crystal; symmetry; system; method; result; lab value
Mg2Pd; Fm-3m; -; r²SCAN; "density of states within about 0.2 eV of the Fermi level 0.307 states/eV per atom; mean Fermi velocity 10.55 10⁵ m/s; shear modulus (Hill average) 20.82 GPa; Young's modulus (Hill average) 56.19 GPa; elastic constant C11 100.0 GPa; elastic constant C12 43.26 GPa"; -
TaC (tantalum monocarbide); P6_3/mmc, no. 194; started as wurtzite; GGA-PBEsol; volume 12.9 Å³/atom; TaC (Fm-3m): volume = 11.04 Å³/atom (diffraction)
bct tin; I4/mmm, no. 139; -; GGA-PBEsol; elastic Debye temperature 155.6 K; Sn (phase not stated): Debye temperature = 200 K (low-temperature limit)
Ti2Co3NiAl10; Amm2, no. 38; -1.6% uniaxial strain along [010]; GGA-PBEsol; volume 13.4 Å³/atom; -
CuAgPtNiAl4; Pmmm, no. 47; -; HSE12s; calculated band gap 0.00 eV; -
Hf4ZrTi3O4; Cm, no. 8; -; HSE06; calculated band gap 0.00 eV; -
Cd3MnTe4; R3m, no. 160; spins alternating (0001) planes; LDA; magnetic moment 0.00 μB/atom; -
GaAl5As4Sb2; P3m1, no. 156; -; HSE06; "lattice constant a 4.118 Å; lattice constant c 20.38 Å; density 4.149 g/cm³; mean distance to the nearest neighbour 2.504 Å; shortest distance from Sb to its first shell of neighbours 2.589 Å; longest distance from Sb to its first shell of neighbours 2.666 Å"; -
AlB5N5P; P-6m2; -; r2SCAN+rVV10; formation energy 0.93 eV/atom; -
Rh2NiCuAl4; Amm2, no. 38; at 20 GPa; LDA; density of states within about 0.2 eV of the Fermi level 0.352 states/eV per atom; -
C6H3I3; P2_12_12_1, no. 19; at 1.5 GPa; r²SCAN; calculated smallest direct gap 3.185 eV; -
GaSe2; P1; -; HSE06; calculated band gap 1.46 eV; -